Simulation summary

Au3Ag2In2Bi3 (C2/m), shear strain of +3% between the [100] and [010] directions by PBEsol → mean distance to the nearest neighbour 2.819 Å, shortest distance from Au to its first shell of neighbours 2.743 Å, longest distance from Au to its first shell of neighbours 3.196 Å
zinc-blende ZnSe (F-43m), -1% uniaxial strain along [111] by PBEsol (remark: without LO-TO splitting) → highest zone-center phonon frequency 213 cm⁻¹ [lab value: unstrained ZnSe (zincblende, F-43m): highest zone-centre phonon = 207 cm⁻¹ (Raman scattering)]
Nb4TaVC2N4 (Cm), [100] axis strained uniaxially by -1% by PBEsol → volume 10.4 Å³ per atom
W2MoN3 (Amm2) by PBEsol → volume 10.0 Å³ per atom
weberite-type Y3TaO7 (C222_1), +3% (001) biaxial strain by PBEsol → mean electron effective mass 1.16 electron masses
Mn2Ru2O7 (Fd-3m) by PBE+U → lattice constant a 9.991 Å
Hf2MoN3 (P-3m1) by PET-MAD-S 1.6 (machine-learned potential) → shear modulus (Hill average) 95.84 GPa, Young's modulus (Hill average) 254.2 GPa, elastic constant C11 361.2 GPa, elastic constant C12 196.8 GPa, elastic constant C13 171.9 GPa, elastic constant C33 386.1 GPa
Cs3CoF6 (Fm-3m) by HSEsol (remark: not the ground state) → largest spin moment on one atom 3.210 μB
K4CrPtF12 (R-3m), +1.5% (0001) biaxial strain by PBEsol → computed band gap 0.00 eV
NbPtSiP (P4/nmm) by LDA → density of states within about 0.2 eV of the Fermi level 0.394 states/eV per atom
HfZr3S8 (P-4m2) by LDA → density 5.024 g/cm³, mean distance to the nearest neighbour 2.516 Å, lattice constant a 4.329 Å, lattice constant c 12.50 Å, mean distance from the S site to its first shell of neighbours 2.914 Å
Li2Pd3SSe8 (R-3m) by LDA (remark: doubtful: it includes the strain energy of another functional's geometry) → formation energy -0.34 eV per atom
TaWCN (P3m1) by PET-OMat-S (machine-learned potential) → formation energy -0.61 eV per atom
Ga5AlAs6 (P3m1), [1-100] axis strained uniaxially by +0.8% by GFN1-xTB (tight binding) → volume 23.8 Å³ per atom
PTO (PbTiO3) (Amm2) by PBE → formation energy -2.31 eV per atom [lab value: PbTiO3 (macedonite, P4mm): formation enthalpy = -1198.7 kJ/mol, or -2.4847 eV/atom (298.15 K)]
Pb4Nb2O9 (P-3m1) by SevenNet-l3i5 (machine-learned potential) → lowest optical phonon at the zone centre (negative if imaginary) -150.4 cm⁻¹
InAl2P3 (P3m1) by RPBE → computed band gap 1.38 eV
rutile tungsten dioxide (P4_2/mnm) by PET-MAD-S 1.6 (machine-learned potential) → volume 11.0 Å³ per atom [lab value: WO2 (P21/c): volume = 11.09 Å³/atom (diffraction)]
Ca6SnGeO2 (P4/mmm), ordered P4/mmm structure with 33% unlike-atom pairs by PBEsol → density 3.646 g/cm³, mean distance to the nearest neighbour 2.551 Å
cadmium sulphide (CdS) (P6_3mc), with the lattice vectors of CdSe by PBE+D3 (remark: without LO-TO splitting) → highest zone-center phonon frequency 258 cm⁻¹ [lab value: CdS (F-43m): highest zone-centre phonon = 246 cm⁻¹ (film, 4.1 nm, 100 K, in situ resonant Raman)]
Hg6ZnSeTe6 (R3m) by Stillinger-Weber (force field) → bulk modulus 46 GPa
GaAl3O6 (R3) by LDA → computed band gap 4.51 eV [lab value: GaAl3O6 (alloy, R-3c): band gap = 7.88 eV (film, XPS energy-loss onset)]
zirconium germanate (ZrGeO4) (P-4m2) by PET-OMat-S (machine-learned potential) → lowest optical phonon at the zone centre (negative if imaginary) -38.71 cm⁻¹
ordered InTe0.5Se0.5 (R3m) by PBE+D4 → lowest optical phonon at the zone centre (negative if imaginary) 35.42 cm⁻¹